{"formula": "O6Sn2V", "sg": "No. 136", "xc": "r2SCAN", "remark": "not the ground state", "total magnetic moment per atom [μB per atom]": 0.11}
{"formula": "VNiSi", "sg": "P-62m", "xc": "SOGGA", "remark": "not the ground state", "total magnetic moment per atom [μB per atom]": 0.17}
{"formula": "AlFe3Nb2", "sg": "No. 123", "xc": "LDA", "total magnetic moment per atom [μB per atom]": 0.15}
{"formula": "AgMn2SnTe4", "sg": "No. 121", "xc": "r2SCAN", "remark": "doubtful", "total magnetic moment per atom [μB per atom]": 0.00}
{"formula": "CoPbRh2", "sg": "No. 139", "case": "[001], [100] shear strain component = +3%", "xc": "r2SCAN", "total magnetic moment per atom [μB per atom]": 0.62}
{"formula": "O4Te3U4", "sg": "No. 139", "xc": "PBEsol+U", "total magnetic moment per atom [μB per atom]": 0.91}
{"formula": "H3OV", "sg": "No. 39", "xc": "rev-vdW-DF2", "total magnetic moment per atom [μB per atom]": 0.40}
{"formula": "O10Pb4V3", "sg": "No. 139", "xc": "mBEEF", "total magnetic moment per atom [μB per atom]": 0.18}
{"formula": "Ir13Mn3", "sg": "No. 38", "xc": "r2SCAN", "remark": "not the ground state", "total magnetic moment per atom [μB per atom]": 0.55}
{"formula": "AsNpTe", "sg": "No. 129", "case": "+3% [001] uniaxial strain", "xc": "LDA", "total magnetic moment per atom [μB per atom]": 1.19}
{"formula": "Ag3Mn", "sg": "No. 129", "xc": "r2SCAN", "total magnetic moment per atom [μB per atom]": 0.97}
{"formula": "cubic perovskite F3NiTl", "xc": "LDA", "remark": "not the ground state", "total magnetic moment per atom [μB per atom]": 0.39, "experiment": "F3NiTl (6H, P63/mmc): saturation moment per atom = 0.084 μB (77 K)"}
{"formula": "Hf2S6V", "sg": "No. 148", "xc": "HSE12s", "total magnetic moment per atom [μB per atom]": 0.15}
{"formula": "SbSe3Sm4", "sg": "No. 139", "xc": "r2SCAN", "total magnetic moment per atom [μB per atom]": 2.87}
{"formula": "CoCr2Rh4V", "sg": "No. 139", "case": "under 1.5 GPa", "xc": "PBEsol", "remark": "doubtful: the k-mesh, or the interpolation on it, may be too coarse", "total magnetic moment per atom [μB per atom]": 0.17}
{"formula": "S6Ti2W", "sg": "No. 162", "xc": "PBEsol", "total magnetic moment per atom [μB per atom]": 0.14}
{"formula": "Co3Rh5", "sg": "No. 123", "xc": "BEEF-vdW", "total magnetic moment per atom [μB per atom]": 0.74}
{"formula": "VMoS2Se2", "sg": "R3m", "case": "-1.6% biaxial strain in the (0001) plane", "xc": "HSE06+D3(BJ)", "total magnetic moment per atom [μB per atom]": 0.17}
{"formula": "Ba2PbRuS6", "sg": "No. 123", "case": "under 4 GPa", "xc": "mBEEF", "total magnetic moment per atom [μB per atom]": 0.31}
{"formula": "TiCrSb", "sg": "Pnma", "case": "on the lattice of ZrCrSb", "xc": "HSE06", "remark": "doubtful", "total magnetic moment per atom [μB per atom]": 0.00}
{"formula": "BaCrF6", "sg": "R-3m", "case": "spins alternating (10-10) planes", "xc": "PBEsol", "total magnetic moment per atom [μB per atom]": 0.00}
{"formula": "Fe2ScTi", "sg": "No. 123", "xc": "r²SCAN+SOC", "total magnetic moment per atom [μB per atom]": 0.07}
{"formula": "Co5Ni4", "sg": "No. 139", "xc": "BEEF-vdW", "total magnetic moment per atom [μB per atom]": 1.17}
{"formula": "CrAu3", "sg": "Pm-3m", "case": "+2% biaxial strain in the (001) plane, other dimensions held", "xc": "r2SCAN", "total magnetic moment per atom [μB per atom]": 1.15}
{"formula": "BaYb2NiO5", "sg": "Immm", "case": "+0.75% uniaxial strain along [001]", "xc": "HLE17", "remark": "4f moments left out", "total magnetic moment per atom [μB per atom]": 0.22}
{"formula": "Cr2MgPd9", "sg": "No. 139", "xc": "PBEsol", "remark": "not the ground state", "total magnetic moment per atom [μB per atom]": 0.41}
{"formula": "Ba2RuFeO6", "sg": "Fm-3m", "xc": "v2-sregTM", "total magnetic moment per atom [μB per atom]": 0.77}
{"formula": "Bi2Mo2O7", "sg": "No. 227", "xc": "PBEsol", "total magnetic moment per atom [μB per atom]": 0.36}
{"formula": "cubic FeO3Sr", "case": "parallel spin alignment", "xc": "PBEsol+SOC", "total magnetic moment per atom [μB per atom]": 0.66, "experiment": "FeO3Sr (Pm-3m): saturation moment per atom = 0.7 μB (in a saturating field, 4 K, pulsed-field magnetization along [111])"}
{"formula": "CoNi2Hg", "sg": "P4/mmm", "case": "on the lattice of CoNi2Zn", "xc": "PBEsol+SOC", "total magnetic moment per atom [μB per atom]": 0.61}
{"formula": "Fe6GaIn", "sg": "P4/mmm", "xc": "HSE06", "remark": "doubtful: it relaxed to a cell whose proportions differ from the given one's by over 8%", "total magnetic moment per atom [μB per atom]": 2.22}
{"formula": "HfZrVS6", "sg": "Cm", "case": "spins ferromagnetic", "xc": "rVV10", "total magnetic moment per atom [μB per atom]": 0.11}